| Formula | Symmetry | Case | Method | Result | measured |
|---|---|---|---|---|---|
| monoclinic ScAlNb₂Te₆ | Cm, monoclinic | - | r2SCAN+rVV10 | largest atom-resolved magnetic moment 0.56 μ_B; net magnetization 0.02 T; energy gain of the FM state over the most stable alternative spin configuration 11 meV per magnetic atom | - |
| hexagonal Mo₂O₃ | P6₃22, hexagonal | - | r2SCAN+U | compression modulus 182 GPa | - |
| monoclinic BaCoInO₄ | P2₁, monoclinic | - | PET-OMat, harmonic, on a structure that the potential relaxed and DFT didn't | frequency of the softest zone-centre optic mode with a machine-learning interatomic potential (negative when imaginary) 15 cm^-1; ω_max(Γ) (MLIP, no LO-TO splitting) 635 cm^-1; lowest cell-doubling zone-boundary phonon frequency (MLIP, imaginary modes shown as negative) 25 cm^-1; frequency of the most unstable phonon mode with a machine-learned interatomic potential (negative, or 0 if all modes are stable) 0 cm^-1; MLIP maximum phonon frequency 635 cm^-1; first moment of the normalised phonon DOS from a machine-learned potential 260 cm^-1 | - |
| orthorhombic Ni₂FeF₇ | P2₁2₁2, orthorhombic | - | r2SCAN+U | average volume per atom 11.4 Å^3/atom | - |
| monoclinic Ru₃S₅F₂ | P2₁/c, monoclinic | - | r2SCAN+rVV10 | formation energy per atom -0.97 eV per atom | - |
| triclinic MgW₂MoN₆ | P1, triclinic | - | r2SCAN meta-GGA | average volume per atom 11.2 Å^3/atom | - |
| ScTi2N | Cmmm | - | r2SCAN+DMFT at 600 K with a fixed double counting, paramagnetic | DMFT gap in the paramagnetic phase 0.0 eV; DMFT quasiparticle mass enhancement m*/mb 1.13; DMFT Sommerfeld coefficient Cel/T per formula unit 9.4 mJ/(mol K²); largest DMFT instantaneous local moment m_inst along the spin quantisation axis 1.56 μ_B; largest persistent on-site moment along one axis in the paramagnetic DMFT solution 0.12 μ_B | - |
| orthorhombic Zr₁₂O₁₁ | Pmm2, orthorhombic | spin polarisation off | r2SCAN meta-GGA | crystallographic density Dx 6.86 g/cm^3; cohesive energy 7.10 eV per atom; density of states at the Fermi level 0.017 per eV per atom | - |
| rhombohedral SrSiF₆ | R-3m, rhombohedral | - | PBE0 | formation energy per atom -3.68 eV per atom | - |
| monoclinic Na₅Cd₂InZr₂O₁₀ | C2, monoclinic | - | HSE06 hybrid DFT | net magnetic moment μ 0.00 μB per atom | - |
| triclinic Cr₂Mo₂Te₅ | P-1, triclinic | - | r2SCAN+rVV10 | crystallographic density Dx 7.05 g/cm^3; decomposition energy (negative if stable) 38 meV atom⁻¹; cohesive energy 3.89 eV per atom; density of states at the Fermi level 0.37 per eV per atom | - |
| orthorhombic Ca₄P₂Se | Pnma, orthorhombic | - | r2SCAN meta-GGA | theoretical minimum vertical gap between the valence and conduction bands 1.26 eV | - |
| rhombohedral NiSc₂O₄ | R-3m, rhombohedral | - | r2SCAN+U | average volume per atom 10.6 Å^3/atom | - |
| Fe4Al5 | I4/mmm | - | r2SCAN meta-GGA | largest atom-resolved magnetic moment 2.33 μ_B; net magnetization 0.84 T; magnitude of the spin polarization at the Fermi level 49 %; energy gain of the FM state over the most stable alternative spin configuration 11 meV per magnetic atom | - |
| cubic Nb₃Zn | Pm-3n, cubic | - | r2SCAN meta-GGA | modulus of rigidity 54 GPa; elastic modulus (E) 146 GPa | - |
| rhombohedral Li₆BeV₃O₃H₆F₂₃ | R3, rhombohedral | - | HSE06 hybrid DFT | formation energy per atom -2.59 eV per atom | - |
| trigonal Mg₂Si₃(BF₄)₄F₁₂ | P3, trigonal | - | r2SCAN meta-GGA | modulus of rigidity 6 GPa; elastic modulus (E) 15 GPa | - |
| anosovite-type Ta₃N₅ | - | - | r2SCANh | formation energy per atom -1.29 eV per atom | formation enthalpy = -849.8 kJ/mol (powder, high-temperature oxide melt drop solution calorimetry) |
| tetragonal Fe₆SnGe | P4/mmm, tetragonal | - | r2SCAN meta-GGA | largest atom-resolved magnetic moment 2.74 μ_B; net magnetization 1.74 T; magnitude of the spin polarization at the Fermi level 40 %; energy gain of the FM state over the most stable alternative spin configuration 37 meV per magnetic atom | - |
| monoclinic Sr₂Cu₈Fe₆O₁₅ | C2, monoclinic | - | r2SCAN+U | compression modulus 66 GPa | - |
| orthorhombic Ti₃V₂Co₂B₁₂ | Immm, orthorhombic | - | r2SCAN meta-GGA | net magnetic moment μ 0.00 μB per atom | - |
| Fe3SnO5F3 | Pm | - | r2SCAN+U | net magnetic moment μ 0.42 μB per atom | - |
| alpha-Co₂P₂O₇ | - | - | r2SCAN+U | average volume per atom 11.1 Å^3/atom | Co2P2O7 (C2/m): volume = 11.36 Å³/atom (298 K, diffraction) |
| Sc2Au3P4 | P1 | - | r2SCAN+rVV10 | formation energy per atom -0.72 eV per atom | - |